Relaxed structures from a DFT study of interstitial Au in AlF3 (R-3c)

They can include metastable forms and reference structures, such as a clean host or a free molecule. Learned potentials proposed many of the starting structures, and made any amorphous part.

A periodic cell (16 Al, 1 Au and 48 F atoms, charge -1), relaxed in HSE06:
65
Lattice="-4.884 -8.4593 0 -9.768 0 0 -4.884 -2.8198 -8.323" pbc="T T T"
Al -17.098 -7.112 -8.321
Al -12.148 -7.068 -8.309
Al -9.606 -2.83 -8.28
F -8.728 -7.466 -7.273
F -13.589 -7.443 -7.285
F -11.726 -5.658 -7.292
F -6.867 -5.726 -7.254
F -13.57 -3.961 -7.305
F -8.647 -3.954 -7.286
F -6.213 -3.261 -7.324
F -11.037 -3.2 -7.257
F -16.052 -8.143 -7.229
F -11.176 -8.108 -7.233
F -9.496 -9.956 -7.065
F -14.015 -9.958 -7.048
Al -12.114 -4.209 -6.277
Al -7.212 -4.241 -6.273
Al -14.582 -8.484 -6.203
Al -9.739 -8.479 -6.185
F -10.064 -7.008 -5.25
F -13.151 -5.235 -5.26
F -10.632 -4.509 -5.3
F -15.606 -9.517 -5.159
F -8.277 -8.803 -5.159
F -14.992 -7.024 -5.225
F -8.228 -5.241 -5.198
F -5.82 -4.573 -5.196
F -12.544 -2.801 -5.223
F -7.589 -2.794 -5.239
F -13.184 -8.76 -5.087
F -10.745 -9.415 -5.04
Al -14.548 -5.599 -4.196
Al -9.677 -5.601 -4.219
Al -12.148 -1.419 -4.141
Al -7.296 -1.425 -4.104
F -11.141 -5.823 -3.358
F -13.426 -6.571 -3.294
F -8.512 -6.693 -3.249
F -8.726 -1.918 -3.163
F -6.777 -8.492 -3.089
F -6.119 -6.025 -3.064
F -9.257 -4.268 -3.079
F -4.408 -4.177 -3.144
F -11.16 -2.521 -3.112
F -6.263 -2.5 -3.084
F -3.805 -1.748 -3.104
F -11.825 -8.549 -2.971
Al -7.187 -7.08 -2.058
Al -9.749 -2.872 -2.05
Al -4.822 -2.812 -2.057
F -14.001 -8.321 -1.915
Al -12.556 -7.259 -1.909
Au -10.308 -6.669 -1.293
F -7.693 -5.634 -1.07
F -12.851 -5.547 -1.125
F -10.784 -3.973 -1.052
F -8.078 -8.253 -1.008
F -5.838 -3.902 -1.03
F -8.302 -3.203 -1.013
F -3.409 -3.126 -0.997
F -5.227 -1.417 -1.021
F -10.209 -1.589 -0.919
F -5.903 -7.252 -0.826
F -12.776 -7.781 -0.221
Al -14.515 -8.463 -0.07

A periodic cell (16 Al, 1 Au and 48 F atoms, charge +3), relaxed in HSE06:
65
Lattice="-4.884 -8.4593 0 -9.768 0 0 -4.884 -2.8198 -8.323" pbc="T T T"
Al -17.085 -7.102 -8.319
Al -14.573 -2.816 -8.258
Al -12.202 -7.062 -8.209
F -11.299 -3.105 -7.362
F -14.268 -9.901 -7.293
F -11.195 -8.179 -7.261
F -16.092 -8.137 -7.289
F -13.659 -7.387 -7.27
F -8.765 -7.441 -7.287
F -6.893 -5.655 -7.308
F -11.753 -5.614 -7.31
F -13.697 -3.99 -7.29
F -8.809 -3.916 -7.318
F -6.309 -3.118 -7.268
F -9.247 -9.93 -7.215
Al -7.339 -4.23 -6.369
Al -14.7 -8.48 -6.259
Al -9.757 -8.541 -6.254
Al -12.244 -4.161 -6.32
F -13.109 -5.32 -5.266
F -8.477 -5.335 -5.333
F -10.81 -4.446 -5.289
F -10.793 -9.624 -5.178
F -15.704 -9.506 -5.175
F -13.252 -8.779 -5.245
F -10.292 -7.151 -5.224
F -15.067 -7.045 -5.168
F -5.952 -4.651 -5.172
F -7.794 -2.864 -5.212
F -12.682 -2.802 -5.226
F -8.382 -8.747 -5.135
Al -9.993 -5.678 -4.444
Al -14.461 -5.652 -4.261
Al -7.383 -9.862 -4.181
Al -12.295 -9.813 -4.245
F -9.378 -3.988 -3.327
F -13.546 -6.72 -3.173
F -4.42 -4.214 -3.174
F -11.755 -8.536 -3.127
F -6.96 -8.372 -3.107
F -8.52 -6.297 -3.128
F -11.094 -5.986 -3.148
Au -7.536 -4.594 -3.127
F -6.524 -2.842 -3.128
F -11.255 -2.403 -3.082
F -3.956 -1.76 -3.128
F -8.764 -1.705 -3.081
F -6.09 -5.887 -2.928
Al -12.174 -7.096 -2.075
Al -4.79 -2.867 -2.009
Al -9.872 -2.661 -1.994
Al -7.244 -7.264 -1.811
F -10.709 -7.405 -1.119
F -12.588 -5.665 -1.08
F -10.774 -3.882 -1.086
F -8.375 -3.25 -1.083
F -5.377 -1.472 -1.077
F -8.37 -8.26 -1.033
F -13.178 -8.155 -1.03
F -5.769 -7.355 -0.964
F -5.907 -3.953 -1.044
F -3.416 -3.179 -1.01
F -10.262 -1.323 -0.991
F -7.707 -5.78 -0.923
Al -4.958 -0.032 -0.001

A periodic cell (16 Al, 1 Au and 48 F atoms, charge +3, net moment 2 μB), relaxed in DD-RSH-CAM with forces of up to 0.14 eV/Å left:
65
Lattice="-4.884 -8.4593 0 -9.768 0 0 -4.884 -2.8198 -8.323" pbc="T T T"
Al -12.21 -7.049 -8.299
F -9.441 -9.85 -7.31
F -16.021 -8.049 -7.311
F -11.121 -8.012 -7.308
F -13.59 -7.514 -7.31
F -6.918 -5.665 -7.317
F -11.924 -5.625 -7.307
F -8.775 -3.868 -7.318
F -11.173 -3.252 -7.313
F -6.29 -3.158 -7.321
F -14.332 -9.916 -7.224
F -8.67 -7.454 -7.227
F -13.633 -3.781 -7.225
Al -7.327 -4.229 -6.542
Al -14.678 -8.457 -6.271
Al -9.758 -8.482 -6.271
Al -12.196 -4.208 -6.271
F -10.891 -9.468 -5.226
F -15.73 -9.365 -5.183
F -8.442 -8.938 -5.186
F -13.307 -8.821 -5.184
F -10.127 -7.113 -5.185
F -14.964 -6.981 -5.227
F -8.31 -5.256 -5.19
F -13.195 -5.212 -5.182
F -10.774 -4.696 -5.227
F -5.947 -4.568 -5.19
F -7.723 -2.865 -5.192
F -12.456 -2.84 -5.187
Al -17.095 -9.869 -4.178
Al -12.238 -9.658 -4.156
Al -9.939 -5.769 -4.156
Al -14.454 -5.722 -4.156
Au -7.325 -4.224 -3.703
F -11.816 -8.421 -3.065
F -7.069 -8.438 -3.12
F -13.596 -6.708 -3.065
F -8.713 -6.558 -3.128
F -11.223 -6.022 -3.067
F -6.305 -5.994 -3.147
F -4.617 -4.268 -3.126
F -9.365 -4.235 -3.145
F -6.311 -2.462 -3.145
F -11.101 -2.35 -3.121
F -8.651 -1.865 -3.129
F -3.812 -1.903 -3.123
Al -7.364 -7.135 -2.006
Al -12.21 -7.05 -1.988
Al -4.792 -2.809 -2.006
Al -9.823 -2.745 -2.007
F -5.915 -7.478 -1.086
F -7.611 -5.622 -1.109
F -10.845 -3.826 -1.084
F -5.975 -3.779 -1.104
F -8.39 -3.285 -1.107
F -5.216 -1.382 -1.086
F -13.225 -8.081 -1.015
F -8.404 -8.042 -0.982
F -10.807 -7.412 -1.017
F -12.596 -5.653 -1.018
F -3.484 -3.256 -0.985
F -10.089 -1.387 -0.986
Al -14.606 -8.422 0
Al -9.824 -8.438 0
Al -12.201 -4.288 0

A periodic cell (16 Al, 1 Au and 48 F atoms, charge +2, net moment 1 μB), relaxed in DD-RSH-CAM with forces of up to 0.16 eV/Å left:
65
Lattice="-4.884 -8.4593 0 -9.768 0 0 -4.884 -2.8198 -8.323" pbc="T T T"
Al -14.665 -11.256 -8.314
Al -9.754 -11.255 -8.309
Al -12.21 -7.016 -8.246
F -7.303 -5.474 -7.567
F -13.528 -7.878 -7.512
F -11.077 -3.674 -7.505
F -11.067 -8.011 -7.394
F -14.975 -9.875 -7.285
F -9.428 -9.867 -7.295
F -8.661 -7.511 -7.26
F -13.546 -3.763 -7.322
F -6.186 -3.262 -7.192
F -15.959 -7.615 -7.091
F -8.647 -3.412 -7.079
F -12.201 -5.808 -7.014
Al -14.666 -8.483 -6.273
Al -9.754 -8.481 -6.277
Al -7.326 -4.262 -6.338
Al -12.21 -4.203 -6.258
F -12.211 -2.636 -5.474
F -13.348 -9.32 -5.42
F -6.029 -5.039 -5.363
F -10.89 -9.411 -5.269
F -14.31 -7.074 -5.253
F -8.477 -5.169 -5.271
F -10.123 -7.086 -5.241
F -10.889 -4.702 -5.175
F -8.47 -8.918 -5.144
F -15.763 -9.051 -5.007
F -13.347 -4.784 -5.006
F -7.34 -3.019 -4.9
Al -17.093 -9.878 -4.207
Al -12.208 -9.752 -4.182
Al -14.578 -5.719 -4.221
Al -9.848 -5.723 -4.229
F -12.198 -8.24 -3.372
F -6.168 -6.506 -3.324
F -3.758 -2.24 -3.34
F -8.636 -6.557 -3.178
F -11.068 -2.365 -3.21
F -11.072 -6.089 -3.054
F -9.428 -4.228 -3.133
Au -7.327 -4.235 -3.137
F -5.224 -4.229 -3.129
F -8.631 -1.903 -3.08
F -7.328 -8.683 -2.886
F -13.527 -6.229 -2.931
F -6.165 -1.962 -2.949
Al -7.325 -7.165 -2.082
Al -12.21 -7.04 -2.056
Al -9.849 -2.736 -2.033
Al -4.808 -2.739 -2.042
F -7.335 -5.442 -1.358
F -10.878 -7.854 -1.249
F -3.579 -3.665 -1.249
F -13.352 -8.006 -1.12
F -10.891 -3.759 -1.093
F -6.005 -7.51 -0.999
F -8.479 -3.294 -0.992
F -10.122 -1.375 -1.017
F -4.545 -1.374 -1.027
F -6.034 -3.411 -0.9
F -8.462 -7.592 -0.837
F -12.226 -5.818 -0.795
Al -12.211 -4.256 -0.005

A periodic cell (16 Al, 1 Au and 48 F atoms, charge +1), relaxed in DD-RSH-CAM with forces of up to 0.15 eV/Å left:
65
Lattice="-4.884 -8.4593 0 -9.768 0 0 -4.884 -2.8198 -8.323" pbc="T T T"
Al -19.523 -11.272 -8.319
Al -14.665 -11.271 -8.319
Al -17.095 -7.065 -8.319
Al -12.21 -7.049 -8.286
F -14.362 -9.871 -7.291
F -9.468 -9.87 -7.291
F -16.025 -8.016 -7.293
F -11.119 -7.998 -7.301
F -13.579 -7.522 -7.303
F -8.694 -7.504 -7.295
F -7.052 -5.651 -7.283
F -11.936 -5.631 -7.3
F -13.577 -3.777 -7.294
F -8.694 -3.759 -7.286
F -11.14 -3.265 -7.294
F -6.235 -3.283 -7.286
Al -14.665 -8.467 -6.268
Al -9.755 -8.466 -6.267
Al -12.211 -4.214 -6.268
Al -7.327 -4.229 -6.301
F -15.728 -9.409 -5.216
F -10.852 -9.389 -5.235
F -13.303 -8.905 -5.222
F -8.405 -8.915 -5.217
F -14.916 -7.054 -5.239
F -10.055 -7.066 -5.224
F -13.272 -5.172 -5.221
F -8.444 -5.15 -5.217
F -10.863 -4.702 -5.236
F -5.97 -4.736 -5.217
F -12.495 -2.819 -5.22
F -7.565 -2.8 -5.219
Al -17.094 -9.869 -4.199
Al -12.21 -9.787 -4.201
Al -14.581 -5.681 -4.201
Al -9.84 -5.68 -4.201
F -7.065 -8.484 -3.13
F -11.949 -8.437 -3.129
F -13.542 -6.584 -3.132
F -8.662 -6.544 -3.132
F -6.161 -6.251 -3.133
F -11.141 -6.131 -3.132
F -9.66 -4.231 -3.13
Au -7.327 -4.229 -3.132
F -4.655 -4.231 -3.13
F -11.141 -2.331 -3.133
F -6.16 -2.21 -3.132
F -8.663 -1.916 -3.133
F -3.775 -1.878 -3.134
Al -7.326 -7.132 -2.063
Al -12.21 -7.049 -2.064
Al -9.84 -2.779 -2.063
Al -4.813 -2.778 -2.062
F -13.29 -8.001 -1.044
F -8.419 -8.011 -1.04
F -10.845 -7.506 -1.045
F -5.968 -7.528 -1.026
F -7.565 -5.657 -1.047
F -12.495 -5.636 -1.048
F -10.862 -3.754 -1.025
F -5.969 -3.721 -1.044
F -8.444 -3.307 -1.046
F -3.503 -3.283 -1.041
F -10.055 -1.39 -1.043
F -5.148 -1.402 -1.028

A periodic cell (16 Al, 1 Au and 48 F atoms, net moment 1 μB), relaxed in DD-RSH-CAM with forces of up to 0.13 eV/Å left:
65
Lattice="-4.884 -8.4593 0 -9.768 0 0 -4.884 -2.8198 -8.323" pbc="T T T"
Al -12.211 -7.05 -8.299
F -14.377 -9.87 -7.292
F -9.474 -9.87 -7.292
F -16.022 -8.011 -7.293
F -11.122 -7.989 -7.279
F -13.569 -7.525 -7.282
F -8.687 -7.515 -7.295
F -11.944 -5.639 -7.277
F -7.058 -5.643 -7.306
F -13.57 -3.765 -7.293
F -8.684 -3.756 -7.307
F -11.138 -3.27 -7.295
F -6.238 -3.292 -7.308
Al -14.659 -8.464 -6.26
Al -9.761 -8.462 -6.26
Al -12.211 -4.221 -6.26
Al -7.326 -4.229 -6.287
F -14.9 -7.045 -5.251
F -8.477 -5.194 -5.312
F -10.862 -4.718 -5.25
F -5.915 -4.743 -5.313
F -7.586 -2.749 -5.313
F -15.737 -9.393 -5.208
F -10.865 -9.382 -5.248
F -13.304 -8.906 -5.215
F -8.414 -8.93 -5.21
F -10.054 -7.068 -5.215
F -13.271 -5.17 -5.211
F -12.476 -2.819 -5.212
Al -17.094 -9.869 -4.177
Al -12.213 -9.827 -4.191
Al -14.615 -5.658 -4.191
Al -9.804 -5.663 -4.192
F -11.982 -8.429 -3.152
F -13.521 -6.559 -3.152
F -11.132 -6.162 -3.154
F -7.098 -8.492 -3.109
F -8.705 -6.616 -3.132
F -6.095 -6.367 -3.134
F -9.793 -4.23 -3.131
Au -7.326 -4.23 -3.132
F -4.572 -4.231 -3.129
F -11.132 -2.299 -3.11
F -6.095 -2.094 -3.13
F -3.753 -1.902 -3.113
F -8.705 -1.844 -3.133
Al -7.329 -7.092 -2.072
Al -12.211 -7.049 -2.087
Al -9.804 -2.796 -2.072
Al -4.847 -2.801 -2.072
F -13.298 -7.986 -1.052
F -10.854 -7.523 -1.054
F -12.477 -5.637 -1.055
F -10.053 -1.389 -1.05
F -8.421 -8.01 -1.048
F -5.982 -7.536 -1.014
F -7.586 -5.709 -0.952
F -10.861 -3.739 -1.012
F -8.477 -3.264 -0.951
F -3.503 -3.286 -1.05
F -5.133 -1.411 -1.014
F -5.915 -3.715 -0.949
Al -14.645 -8.456 -0.003
Al -9.775 -8.454 -0.003
Al -12.211 -4.237 -0.003

A periodic cell (16 Al, 1 Au and 48 F atoms, charge -1), relaxed in DD-RSH-CAM with forces of up to 0.17 eV/Å left:
65
Lattice="-4.884 -8.4593 0 -9.768 0 0 -4.884 -2.8198 -8.323" pbc="T T T"
Al -12.131 -7.074 -8.281
Al -9.66 -2.814 -8.266
Al -14.606 -2.883 -8.181
F -15.944 -8.018 -7.252
F -6.957 -5.669 -7.332
F -11.859 -5.646 -7.282
F -11.107 -3.262 -7.299
F -11.028 -7.993 -7.246
F -13.477 -7.572 -7.24
F -8.658 -3.85 -7.223
F -6.244 -3.266 -7.225
F -9.413 -9.908 -7.139
F -8.608 -7.487 -7.136
F -13.599 -3.842 -7.108
F -14.199 -9.966 -7.048
Al -7.266 -4.279 -6.25
Al -14.578 -8.479 -6.186
Al -9.701 -8.471 -6.158
Al -12.098 -4.219 -6.229
F -10.621 -4.625 -5.356
F -10.816 -9.433 -5.184
F -14.819 -7.023 -5.194
F -8.252 -5.277 -5.228
F -13.188 -5.144 -5.24
F -5.889 -4.707 -5.229
F -7.553 -2.877 -5.154
F -15.689 -9.367 -5.148
F -13.237 -8.933 -5.13
F -8.36 -8.94 -5.101
F -9.98 -7.064 -5.128
F -12.367 -2.82 -5.149
Al -14.554 -5.583 -4.189
Al -9.617 -5.581 -4.197
Al -12.122 -1.414 -4.098
Al -7.286 -1.443 -4.132
F -13.245 -6.177 -3.251
F -11.006 -5.718 -3.292
F -11.891 -8.464 -3.171
F -9.247 -4.172 -3.151
F -4.607 -4.128 -3.179
F -6.963 -8.477 -3.06
F -8.463 -6.54 -3.14
F -11.023 -2.373 -3.091
F -6.162 -2.309 -3.082
F -3.697 -1.875 -3.052
F -6.054 -6.106 -3.05
F -8.558 -1.939 -3.023
F -14.216 -8.115 -2.648
Al -12.801 -7.367 -2.106
Al -7.14 -7.083 -2.018
Al -9.699 -2.853 -2.035
Al -4.823 -2.804 -2.045
Au -10.473 -6.825 -1.408
F -10.849 -3.877 -1.093
F -7.505 -5.665 -1.002
F -5.926 -3.775 -1.038
F -8.393 -3.346 -0.951
F -3.487 -3.312 -1.009
F -5.068 -1.442 -0.974
F -8.1 -8.108 -0.908
F -5.82 -7.443 -0.858
F -12.855 -5.707 -0.92
F -10.019 -1.488 -0.916
F -13.074 -8.209 -0.631
Al -12.211 -4.333 0.001

A periodic cell (16 Al, 1 Au and 48 F atoms, charge +3), relaxed in DD-RSH-CAM with forces of up to 0.28 eV/Å left:
65
Lattice="-4.884 -8.4593 0 -9.768 0 0 -4.884 -2.8198 -8.323" pbc="T T T"
Al -17.079 -7.103 -8.318
Al -14.58 -2.816 -8.269
Al -12.203 -7.062 -8.212
F -14.38 -9.895 -7.297
F -11.152 -8.085 -7.25
F -16.033 -8.033 -7.289
F -13.606 -7.479 -7.27
F -8.703 -7.533 -7.282
F -6.998 -5.654 -7.309
F -11.862 -5.625 -7.298
F -13.63 -3.872 -7.289
F -8.749 -3.832 -7.329
F -11.225 -3.218 -7.347
F -6.264 -3.217 -7.279
F -9.382 -9.922 -7.231
Al -7.338 -4.231 -6.366
Al -14.703 -8.474 -6.26
Al -9.761 -8.538 -6.256
Al -12.241 -4.167 -6.308
F -13.198 -5.218 -5.27
F -8.507 -5.248 -5.316
F -10.869 -4.556 -5.264
F -10.85 -9.537 -5.17
F -15.76 -9.403 -5.176
F -13.314 -8.87 -5.249
F -10.161 -7.14 -5.222
F -14.967 -7.042 -5.163
F -6.004 -4.718 -5.17
F -7.717 -2.864 -5.219
F -12.565 -2.8 -5.22
F -8.437 -8.861 -5.143
Al -9.964 -5.683 -4.421
Al -12.314 -9.819 -4.252
Al -7.376 -9.864 -4.177
Al -14.482 -5.64 -4.248
F -9.366 -4.005 -3.297
F -13.5 -6.618 -3.169
F -4.5 -4.212 -3.17
F -11.857 -8.532 -3.137
F -7.075 -8.358 -3.114
F -8.477 -6.223 -3.128
F -11.025 -6.078 -3.142
Au -7.519 -4.569 -3.13
F -6.545 -2.878 -3.127
F -11.19 -2.312 -3.086
F -8.722 -1.774 -3.085
F -3.901 -1.847 -3.119
F -6.112 -5.884 -2.958
Al -12.179 -7.092 -2.078
Al -4.786 -2.885 -2.003
Al -9.852 -2.673 -2.006
Al -7.263 -7.242 -1.834
F -10.78 -7.509 -1.113
F -12.47 -5.662 -1.079
F -10.822 -3.796 -1.091
F -8.407 -3.33 -1.086
F -5.274 -1.477 -1.085
F -13.234 -8.053 -1.035
F -8.426 -8.14 -1.033
F -5.835 -7.462 -0.99
F -5.945 -3.887 -1.037
F -3.464 -3.278 -1.006
F -10.129 -1.351 -0.985
F -7.616 -5.762 -0.94
Al -4.954 -0.034 0

A periodic cell (16 Al and 48 F atoms), relaxed in DD-RSH-CAM with forces of up to 0.16 eV/Å left:
64
Lattice="-4.884 -8.4593 0 -9.768 0 0 -4.884 -2.8198 -8.323" pbc="T T T"
F -13.357 -3.618 -7.486
F -14.491 -9.793 -7.407
F -7.143 -5.587 -7.384
F -8.468 -3.514 -7.411
F -9.507 -9.838 -7.347
F -11.159 -7.99 -7.282
F -13.597 -7.492 -7.305
F -8.724 -7.49 -7.313
F -11.951 -5.643 -7.302
F -16.047 -7.89 -7.202
F -10.92 -3.4 -7.117
F -6.026 -3.401 -7.103
Al -14.665 -8.458 -6.261
Al -9.783 -8.46 -6.265
Al -12.225 -4.227 -6.266
Al -7.343 -4.229 -6.265
F -13.539 -5.048 -5.418
F -8.666 -5.047 -5.428
F -13.281 -9.031 -5.327
F -15.733 -9.422 -5.218
F -10.841 -9.427 -5.215
F -8.404 -8.931 -5.249
F -10.05 -7.078 -5.183
F -12.497 -2.815 -5.225
F -14.83 -7.127 -5.111
F -6.222 -4.957 -5.122
F -7.538 -2.876 -5.143
F -11.104 -4.848 -5.045
Al -12.227 -9.867 -4.183
Al -7.339 -9.867 -4.182
Al -9.781 -5.641 -4.181
Al -4.902 -5.634 -4.183
F -8.465 -6.435 -3.319
F -4.738 -4.14 -3.257
F -12.032 -8.397 -3.231
F -13.341 -6.299 -3.24
F -9.517 -4.199 -3.183
F -8.725 -1.853 -3.152
F -7.063 -8.459 -3.141
F -11.163 -2.35 -3.116
F -3.828 -1.851 -3.143
F -6.033 -6.22 -2.951
F -6.282 -2.238 -3.041
F -10.902 -6.228 -2.941
Al -12.225 -7.05 -2.104
Al -7.338 -7.049 -2.101
Al -9.786 -2.819 -2.102
Al -4.901 -2.815 -2.103
F -13.555 -7.893 -1.284
F -8.645 -7.877 -1.251
F -3.521 -3.393 -1.162
F -7.619 -5.635 -1.065
F -10.843 -3.792 -1.054
F -5.971 -3.785 -1.063
F -8.408 -3.286 -1.086
F -11.1 -7.765 -0.958
F -12.425 -5.703 -0.976
F -5.073 -1.486 -0.953
F -10.06 -1.443 -1.017
F -6.21 -7.647 -0.881
Al -9.782 -8.457 -0.022
Al -4.905 -8.458 -0.024
Al -7.342 -4.229 -0.023
Al -2.458 -4.232 -0.022

A periodic cell (16 Al, 1 Au and 48 F atoms, charge -1), relaxed in HSE06:
65
Lattice="-4.884 -8.4593 0 -9.768 0 0 -4.884 -2.8198 -8.323" pbc="T T T"
Al -17.103 -7.141 -8.311
Al -12.128 -7.069 -8.286
Al -9.66 -2.813 -8.277
Al -14.602 -2.878 -8.201
F -13.557 -7.454 -7.256
F -6.856 -5.673 -7.317
F -11.721 -5.634 -7.3
F -8.701 -3.946 -7.26
F -11.132 -3.149 -7.265
F -16.028 -8.105 -7.202
F -11.116 -8.097 -7.223
F -8.701 -7.372 -7.157
F -6.288 -3.186 -7.241
F -14.069 -9.95 -7.076
F -9.327 -9.907 -7.134
F -13.649 -3.934 -7.121
Al -7.268 -4.279 -6.26
Al -14.576 -8.48 -6.183
Al -9.708 -8.466 -6.155
Al -12.095 -4.213 -6.239
F -13.139 -5.262 -5.291
F -10.576 -4.532 -5.336
F -14.934 -7.033 -5.169
F -8.214 -5.353 -5.23
F -5.845 -4.606 -5.222
F -7.66 -2.873 -5.19
F -15.606 -9.504 -5.138
F -10.738 -9.535 -5.149
F -13.154 -8.818 -5.148
F -8.278 -8.826 -5.131
F -10.106 -7.062 -5.118
F -12.503 -2.829 -5.144
Al -14.541 -5.572 -4.195
Al -9.624 -5.585 -4.185
Al -7.29 -1.462 -4.142
Al -12.132 -1.42 -4.102
F -13.232 -6.212 -3.258
F -11.037 -5.609 -3.258
F -8.493 -6.648 -3.178
F -4.464 -4.091 -3.213
F -11.794 -8.518 -3.122
F -6.855 -8.487 -3.07
F -9.137 -4.212 -3.107
F -11.114 -2.49 -3.074
F -6.254 -2.46 -3.077
F -8.655 -1.908 -3.103
F -3.791 -1.733 -3.062
F -6.081 -6.015 -3.033
F -14.198 -8.134 -2.607
Al -12.743 -7.384 -2.09
Al -4.828 -2.802 -2.051
Al -7.147 -7.083 -2.028
Al -9.705 -2.864 -2.037
Au -10.461 -6.769 -1.362
F -7.631 -5.665 -1.009
F -10.778 -3.945 -1.046
F -5.842 -3.902 -1.034
F -8.31 -3.22 -0.964
F -3.417 -3.202 -1.022
F -5.218 -1.439 -0.983
F -8.084 -8.195 -0.945
F -12.918 -5.683 -0.903
F -10.112 -1.482 -0.933
F -5.806 -7.349 -0.838
F -13.01 -8.259 -0.6

A periodic cell (16 Al, 1 Au and 48 F atoms, net moment 1 μB), relaxed in HSE06:
65
Lattice="-4.884 -8.4593 0 -9.768 0 0 -4.884 -2.8198 -8.323" pbc="T T T"
Al -12.164 -7.014 -8.285
Al -7.378 -7.027 -8.285
Al -9.761 -2.876 -8.286
Al -4.884 -2.819 -8.303
F -9.357 -9.866 -7.273
F -8.787 -7.393 -7.266
F -11.778 -5.612 -7.265
F -13.631 -3.879 -7.274
F -8.737 -3.912 -7.269
F -6.31 -3.173 -7.272
F -14.25 -9.951 -7.171
F -16.144 -8.062 -7.171
F -11.187 -8.085 -7.219
F -13.562 -7.365 -7.172
F -6.939 -5.646 -7.217
F -11.174 -3.19 -7.217
Al -14.652 -8.459 -6.21
Al -9.768 -8.468 -6.218
Al -12.218 -4.224 -6.217
Al -7.317 -4.225 -6.218
F -15.676 -9.514 -5.189
F -10.769 -9.545 -5.192
F -13.227 -8.82 -5.189
F -8.342 -8.808 -5.191
F -10.171 -7.053 -5.195
F -15.051 -7.045 -5.189
F -13.226 -5.29 -5.192
F -8.345 -5.277 -5.195
F -10.794 -4.585 -5.192
F -5.885 -4.553 -5.191
F -12.65 -2.818 -5.191
F -7.738 -2.819 -5.192
Al -9.769 -5.639 -4.172
Al -4.885 -5.63 -4.164
Al -7.318 -1.414 -4.165
Al -2.45 -1.414 -4.164
F -11.826 -8.453 -3.164
F -8.679 -6.732 -3.211
F -11.262 -6.037 -3.212
F -6.304 -6.013 -3.165
F -9.366 -4.148 -3.211
F -11.175 -2.451 -3.165
F -6.892 -8.487 -3.115
F -13.672 -6.703 -3.116
F -4.475 -4.232 -3.11
F -6.311 -2.467 -3.11
F -3.865 -1.759 -3.109
F -8.739 -1.726 -3.117
Al -12.264 -7.071 -2.097
Al -7.281 -7.083 -2.098
Al -9.76 -2.762 -2.097
Al -4.884 -2.819 -2.08
F -13.284 -8.102 -1.06
F -5.879 -7.452 -1.058
F -10.143 -1.362 -1.059
F -8.333 -8.126 -1.031
F -10.969 -7.714 -1.027
F -12.64 -5.639 -1.029
Au -9.769 -5.639 -1.03
F -7.375 -5.636 -1.032
F -5.878 -3.825 -1
F -10.964 -3.565 -1.029
F -8.333 -3.151 -1.029
F -3.516 -3.176 -1
F -5.26 -1.455 -1.001

A periodic cell (16 Al, 1 Au and 48 F atoms, charge -1), relaxed in r2SCAN with forces of up to 0.55 eV/Å left:
65
Lattice="-4.884 -8.4593 0 -9.768 0 0 -4.884 -2.8198 -8.323" pbc="T T T"
Al -17.102 -7.142 -8.311
Al -12.128 -7.075 -8.287
Al -9.654 -2.818 -8.278
Al -14.606 -2.87 -8.202
F -13.563 -7.445 -7.256
F -6.842 -5.674 -7.315
F -11.71 -5.636 -7.304
F -8.701 -3.957 -7.262
F -11.129 -3.143 -7.267
F -16.038 -8.114 -7.195
F -11.123 -8.113 -7.221
F -8.706 -7.359 -7.158
F -6.289 -3.172 -7.231
F -14.054 -9.955 -7.075
F -9.312 -9.904 -7.133
F -13.642 -3.934 -7.137
Al -7.267 -4.277 -6.257
Al -14.576 -8.483 -6.183
Al -9.707 -8.464 -6.154
Al -12.09 -4.215 -6.241
F -13.134 -5.27 -5.298
F -10.565 -4.524 -5.339
F -14.949 -7.034 -5.169
F -8.209 -5.359 -5.225
F -5.839 -4.591 -5.223
F -7.67 -2.871 -5.186
F -15.598 -9.519 -5.139
F -10.727 -9.542 -5.14
F -13.148 -8.805 -5.144
F -8.269 -8.816 -5.134
F -10.116 -7.059 -5.118
F -12.512 -2.832 -5.149
Al -14.539 -5.57 -4.2
Al -9.628 -5.585 -4.181
Al -7.289 -1.458 -4.137
Al -12.132 -1.424 -4.104
F -13.235 -6.222 -3.266
F -11.055 -5.581 -3.259
F -8.5 -6.661 -3.186
F -4.452 -4.094 -3.212
F -11.79 -8.514 -3.113
F -6.846 -8.49 -3.074
F -9.122 -4.214 -3.104
F -11.119 -2.501 -3.074
F -6.261 -2.473 -3.073
F -8.659 -1.905 -3.1
F -3.801 -1.729 -3.071
F -6.088 -6.011 -3.039
F -14.204 -8.135 -2.598
Al -12.735 -7.373 -2.079
Al -4.827 -2.805 -2.051
Al -7.15 -7.085 -2.032
Al -9.706 -2.866 -2.036
Au -10.492 -6.75 -1.359
F -8.082 -8.214 -0.953
F -7.646 -5.667 -1.013
F -10.774 -3.947 -1.041
F -5.834 -3.916 -1.033
F -8.304 -3.209 -0.962
F -3.406 -3.19 -1.021
F -5.227 -1.441 -0.981
F -12.93 -5.686 -0.913
F -10.117 -1.478 -0.932
F -5.81 -7.339 -0.839
F -13.006 -8.271 -0.596
